First-principles data

According to r2SCAN+D3(BJ), C8O4Se2 (Pnnm) (at 0.5 GPa) has a distance from C to its farthest first-shell neighbor of 1.497 Å and a ΔV/V0 of -3.337 %. At the PET-OMat-S (machine-learned potential) level, PuMg2 (Fd-3m) shows a minimum optical phonon frequency ω_min at the Γ point (imaginary modes negative) of 54.44 cm-1. At the HSE06 hybrid DFT level, LaCu3O4 (Pm-3n, #223) (at 4 gigapascals) shows a calculated band-gap energy of 0.0 eV. At the r2SCAN meta-GGA level, Cd2Pb3S3Se2 (Imm2, #44) (lattice parameters set to Cd2Hg3S3Se2 values) shows a ⟨dNN⟩ of 2.542 Å and a mean Pb-site bond distance (CN = 4) of 2.706 Å. At the HSE06 hybrid DFT level, Co6PtGe4 (P3m1, #156) (ε_biax = +1.5% in the (0001) plane) shows a calculated band-gap energy of 0.0 eV. According to r2SCAN meta-GGA, Ti5Ag3 (P4/mmm, #123) has a bulk modulus K of 118 GPa. At the PBEsol+DMFT level, Ta2MoSi2 (P4/mbm, #127) shows a calculated band-gap energy of 0.0 eV. At the HSE06 hybrid DFT level, tetragonal barium molybdate(VI) (+3% (001) biaxial strain, out-of-plane dimension fixed) shows a calculated band-gap energy of 5.7 eV. In experiments on unstrained BaMoO4 (scheelite, I41/a), the optical gap is 4.5 eV (powder, ball-milled 5 h at 500 rpm, crystallite size 24 nm, UV-Vis absorption). At the r2SCAN meta-GGA level, PbMgSSe (Cm, #8) (remark: doubtful: it includes the strain energy of another functional's geometry) shows a formation energy of -1.0 eV/atom. At the r2SCAN+SOC level, LaRuIrAsP (C222_1, #20) shows a near-Fermi-level density of states (DOS, window half-width ≈ 0.4 eV) of 0.465 states/eV per atom. According to r2SCAN meta-GGA, Pb2CaNBi (P4/mmm, #123) has a D_calc of 8.882 g cm⁻³, a ⟨dNN⟩ of 2.688 Å, an a-axis lattice constant of 5.146 Å, a c-axis length of 4.783 Å and a mean Bi-site bond distance (CN = 12) of 3.555 Å. According to HSE06 hybrid DFT, MgGa2HfO6 (R3, #146) (+1.5% strain applied along the [0001] axis) has a calculated band-gap energy of 5.3 eV. According to TASK, CaCoF6 (R-3m) has a largest local spin magnetic moment μ_spin of 3.539 μB. According to MS-PBEl, GaAl4N2As3 (I-4m2, #119) has a volume of 17 Å^3/atom. According to BLYP, CaAg2Se4 (I41/a) (at 1 GPa) has a near-Fermi-level density of states (DOS, window half-width ≈ 0.4 eV) of 0.432 states/eV per atom. At the HSE06 hybrid DFT level, Nb2Mn2FeAl (Cmcm, #63) shows a near-Fermi-level density of states (DOS, window half-width ≈ 0.4 eV) of 0.532 states/eV per atom, an electron spin polarization in an energy window around EF of -15.16 % and a largest local spin magnetic moment μ_spin of 2.916 μB. According to SevenNet-0 (machine-learned potential), Cs3SeO4F (I4/mcm, #140) (remark: without LO-TO splitting) has a highest phonon wavenumber at q = 0 (without LO–TO splitting) of 796 cm-1. According to HSE06 hybrid DFT, ScAuAl (P-62c, #190) (ε_biax = -1.6% in the (10-10) plane) (remark: doubtful: the k-mesh, or the interpolation on it, may be too coarse) has an energy relative to the unstrained structure of 5.479 meV/atom. At the PBEsol+SOC level, Ca3HfMn2O9 (P-3m1, #164) shows a largest local spin magnetic moment μ_spin of 2.546 μB and a maximum absolute site-resolved orbital moment m_orb of 0.025 μB. At the HSE06+D3(BJ) level, In6Se5S (P3m1, #156) shows a calculated lowest direct band-gap energy E_dir of 1.197 eV. At the DFT-LDA level, CoPtV2Si4 (Pm, #6) shows a volume of 13 Å^3/atom. According to DFT-LDA, PbMg5Se4Te2 (P3m1, #156) has a calculated lowest direct band-gap energy E_dir of 1.404 eV. According to DFT-LDA, InHfTi2N4 (P2/m, #10) has a near-Fermi-level density of states (DOS, window half-width ≈ 0.2 eV) of 0.485 states/eV per atom. At the HSE06+BSE level, LiFeHfZrO6 (R3, #146) shows an EB of the lowest-lying direct exciton of 1.017 eV, a first bright exciton energy EX of 3.715 eV and a real part of the complex refractive index at 589 nm with excitonic effects of 2.127. At the MACE-MPA-0 (machine-learned potential) level, LaLu2Ni4Zn2 (C2/m, #12) shows a shear modulus (VRH average) of 30.71 GPa, a Hill Young's modulus EH of 82.17 GPa, a Hill-averaged Poisson ratio of 0.338, a speed of sound (longitudinal, polycrystalline) of 3.773 km s⁻¹, an isotropic aggregate VS of 1.867 km s⁻¹ and a ΘD (elastic) of 238.5 K. At the r2SCAN meta-GGA level, CuMnO2 (P-1, #2) (-1% strain applied along the [100] axis) shows a largest local spin magnetic moment μ_spin of 3.691 μB, an energy relative to the unstrained structure of 0.901 meV/atom and a σ (uniaxial, tension positive) of -2.218 GPa. Measurements on unstrained CuMnO2 (triclinic, magnetically ordered, P-1) find an ordered moment of 3.05 μB (powder, for Mn, earlier neutron diffraction). At the HSE06 hybrid DFT level, Li2Al2SeS3 (P1, #1) (ordered, space group P1, 58% unlike pairs) shows a calculated band-gap energy of 3.1 eV. According to PBE0, Cd4MgHgBe2Te8 (Imm2, #44) (sheared by +1.2% between the [001] and [010] axes) has a calculated lowest direct band-gap energy E_dir of 2.338 eV. At the r2SCAN meta-GGA level, Ti (P6/mmm) shows an a-axis lattice constant of 4.571 Å, a c-axis length of 2.825 Å, a D_calc of 4.667 g cm⁻³ and a ⟨dNN⟩ of 2.701 Å. In experiments on it, a = 4.614, c = 2.832 Å (omega, polycrystal, metastable phase retained after 11 GPa shock, high purity, neutron diffraction). In experiments on Ti (phase not stated), the density is 4510 kg/m³, or 4.51 g/cm³ (100 K). At the SevenNet-l3i5 (machine-learned potential) level, MnP-type vanadium(II) sulfide (+0.8% strain applied along the [100] axis) shows a volume of 14 Å^3/atom. When unstrained VS (Pnma) is measured, the volume is 14.11 Å³/atom (diffraction). According to PET-OMat-S (machine-learned potential), LiPt3 (Pm-3m, #221) has a volume of 15 Å^3/atom. At the PET-MAD-S 1.6 (machine-learned potential) level, Pb3Sn2HgTe6 (C2/m, #12) shows a volume of 33 Å^3/atom.